Computed values

Compound & Space group & System & Theory & Remark & Result & measured \\
\hline
sodium oxide & Pn$\bar{3}$m, No. 224 & at the lattice parameters of Ag$_{2}$O & DFT-PBEsol & doubtful & directional harmonic mean hole mass ⟨1/m$_{h}$*⟩⁻¹ 0.779 m₀ & - \\
RhRu$_{11}$ & Amm2, No. 38 & biaxial ε$_{∥}$ = -1.2%, (010) plane & r2SCAN+D3(BJ) & - & theoretical band gap E$_{g}$ 0.00 eV & - \\
Ti$_{8}$Si$_{7}$Ge & P2/m, No. 10 & uniaxial ε_[100] = +2.4%, ε$_{⊥}$ = 0 & PET-OMAD-S (machine-learned potential) & doubtful & elastic strain energy 3.314 meV/atom; longitudinal stress in uniaxial tension (+) or compression (−) 2.977 GPa & - \\
hcp Pd & P63/mmc & +6.75% shear strain between [1-100] and [0001] & DFT-r2SCAN & - & theoretical band gap E$_{g}$ 0.00 eV & unstrained Pd (phase not stated): band gap = 0 eV (a metal, no gap) \\
Hf$_{2}$ZnMnO$_{6}$ & R3, No. 146 & - & PET-OMat-S (machine-learned potential) & - & min. optical phonon freq. at Γ (imag. as negative) 100.9 cm-1 & - \\
HfSTe & - & sheet & DFT-PBE & - & min. optical phonon freq. at Γ (imag. as negative) 86.31 cm-1 & - \\
rock-salt lead telluride & - & biaxial ε$_{∥}$ = +0.5%, (001) plane & DFT (LDA) & - & mean atomic volume 32.4 Å³ per atom & unstrained PbTe (Fm-3m): volume = 33.61 Å³/atom (298 K, diffraction) \\
Nb$_{2}$NPO & P2/m, No. 10 & at the lattice parameters of V$_{2}$NPO & DFT-PBEsol & - & DOS within ~0.2 eV of E$_{F}$ 0.447 states/eV per atom & - \\
InCo$_{22}$C$_{6}$ & F$\bar{4}$3m, No. 216 & - & DFT-PBE & - & formation energy 0.10 eV/atom & - \\
Na$_{2}$SeCl$_{3}$I$_{3}$ & R3m, No. 160 & 2 GPa & DFT-PBE & - & theoretical band gap E$_{g}$ 0.57 eV & - \\
cesium peroxide & Fm$\bar{3}$m, No. 225 & 1 GPa & DFT-PBE & - & theoretical band gap E$_{g}$ 0.00 eV & - \\
NbWMo2Se8 & Pmm2 & -1.5% biaxial strain in the (010) plane & DFT (LDA) & doubtful & DOS within ~0.4 eV of E$_{F}$ 0.300 states/eV per atom & - \\
Ta$_{2}$LuYO$_{8}$ & C2, No. 5 & +2% strain applied along the [010] axis & DFT-r2SCAN & - & maximum distance from Ta to its first-shell neighbors 1.948 Å; mean transverse normal strain -0.402 % & - \\
Al$_{6}$In & C2/m, No. 12 & - & PET-OMat-S (machine-learned potential) & without LO-TO splitting & maximum zone-center phonon frequency (no LO-TO splitting) 306 cm-1 & - \\
Pb$_{4}$S$_{2}$SeTe & Pm, No. 6 & biaxial ε$_{∥}$ = +0.75%, (100) plane & DFT (LDA) & - & mean atomic volume 27.6 Å³ per atom & - \\
β-SnF2 & P212121 & - & DFT-PBEsol & without LO-TO splitting & maximum zone-center phonon frequency (no LO-TO splitting) 413 cm-1 & - \\
HZO & Pmmn, No. 59 & +1.6% strain applied along the [100] axis & DFT-PBEsol & - & theoretical band gap E$_{g}$ 4.11 eV & - \\
YLaNa$_{2}$O$_{4}$ & C2/m, No. 12 & -2% strain applied along the [100] axis & DFT-PBEsol & - & directional harmonic mean hole mass ⟨1/m$_{h}$*⟩⁻¹ 1.429 m₀; elastic strain energy 1.669 meV/atom; longitudinal stress in uniaxial tension (+) or compression (−) -1.795 GPa & - \\
V$_{2}$WS$_{6}$ & - & sheet, at the lattice parameters of WMo$_{2}$S$_{6}$ & DFT-PBE & - & vacuum work function 5.88 eV & - \\
GaSc$_{6}$N$_{7}$ & Immm, No. 71 & ε$_{biax}$ = +1% in the (100) plane, all other strains zero & DFT-PBE & - & theoretical band gap E$_{g}$ 0.26 eV & - \\
SnGeSe2 & - & sheet & DFT-r2SCAN & doubtful: it relaxed to a cell whose proportions differ from the given one's by over 8% & ionisation energy 5.18 eV & - \\
SnPbSc$_{2}$O$_{6}$ & R3, No. 146 & - & DFT-r2SCAN & - & theoretical band gap E$_{g}$ 2.74 eV & - \\
PbAg$_{2}$AsI & P3m1, No. 156 & ε$_{biax}$ = +1.5% in the (0001) plane, all other strains zero & DFT-PBEsol & without LO-TO splitting & maximum zone-center phonon frequency (no LO-TO splitting) 190 cm-1 & - \\
Mn$_{2}$CdTe$_{3}$ & P3m1, No. 156 & -2% strain applied along the [0001] axis & MACE-MPA-0 (machine-learned potential) & - & mean atomic volume 25.9 Å³ per atom & - \\